Compound, Space group, System, expt., Theory, Calculated smallest direct gap [eV]
indium monotelluride, No. 194, -, "InTe (P63/mmc): band gap = 2.1 eV (film, 1 layer, scanning tunnelling spectroscopy)", PBE+D3, 0.196
AsI3, P-31m, "sheet, 3 layers", -, DFT-LDA, 1.986